Computed values

| compound | space group | system | measured | method | result |
|---|---|---|---|---|---|
| AcSbO | No. 129 | spin polarization neglected | - | r²SCAN | formation energy from the elements -2.12 eV/atom |
| CaBiF$_{7}$ | No. 15 | - | - | r²SCAN | F$_{2}$ release energy 1.70 eV per molecule; first-step weight loss due to F$_{2}$ release 9.9 % |
| YAgS2 | R-3m | start: r²SCAN | - | GW (G0W0 from r²SCAN) | calculated E$_{g}$ 3.29 eV |
| NaPb$_{2}$CoO$_{6}$ | No. 193 | - | - | r²SCAN | magnetic moment 0.00 μB/atom |
| Li2PdTe | P63/mmc | - | - | GGA-PBE | cell volume per atom 19.0 Å³ per atom |
| FeO (iron(II) oxide) | No. 119 | - | FeO (Fm-3m): ordered moment 4.03 μB (for Fe, for the composition Fe₀.₉₉O, at 8 K, by neutron diffraction, on a powder) | r²SCAN+U | site magnetic moment (max.) 3.31 μB; saturation magnetization 0.00 T |
| La$_{3}$SbSe$_{3}$ | No. 5 | - | - | r²SCAN+rVV10 | formation energy from the elements -2.12 eV/atom |
| FePd (iron palladium) | No. 141 | - | FePd (L1_0, P4/mmm): saturation magnetisation 1.382 T (298 K); FePd (P4/mmm): ordered moment 3.01 μB (powder, for Fe, neutron diffraction at room temperature) | r²SCAN | site magnetic moment (max.) 3.27 μB; saturation magnetization 1.49 T; absolute spin polarisation at the Fermi level 75 %; ferromagnetic stabilization energy relative to the lowest competing magnetic order 85 meV per magnetic atom |
| Li$_{3}$BO$_{3}$ (lithium orthoborate) | No. 146 | - | - | r²SCAN | magnetic moment 0.00 μB/atom |
| Na$_{3}$Li$_{4}$Cu$_{2}$Cl$_{11}$ | No. 2 | compare: mixture | - | GGA-PBE | volume per atom (PBE) 22.65 Å³ per atom; ΔE$_{f}$ (PBE) -1.432 eV/atom; largest atom-resolved magnetic moment from GGA-PBE 0.49 μB |
| BaLaAgSe$_{3}$ | No. 63 | - | - | r²SCAN | cell volume per atom 29.2 Å³ per atom |
| LiSbSeS | No. 9 | - | - | HSE | cell volume per atom 24.2 Å³ per atom |
| CuV$_{2}$S$_{4}$ | No. 216 | - | CuV2S4 (spinel, Fd-3m): band gap 0 eV (a metal, no gap) | GGA-PBEsol | calculated E$_{g}$ 0.00 eV |
| Cs$_{4}$EuBeTe$_{4}$ | No. 23 | - | - | GGA-PBE | site magnetic moment (max.) 6.85 μB; saturation magnetization 0.17 T; ferromagnetic stabilization energy relative to the lowest competing magnetic order 0.0 meV per magnetic atom |
| Sc3Co4Ge4 | Immm | - | - | r²SCAN | magnetic moment 0.00 μB/atom |
| PbBr$_{2}$ (lead(II) bromide) | No. 225 | - | PbBr2 (Pnma): band gap 4.1 eV (8 K, two-photon excitation spectroscopy) | r²SCAN+rVV10 | calculated E$_{g}$^dir 3.41 eV |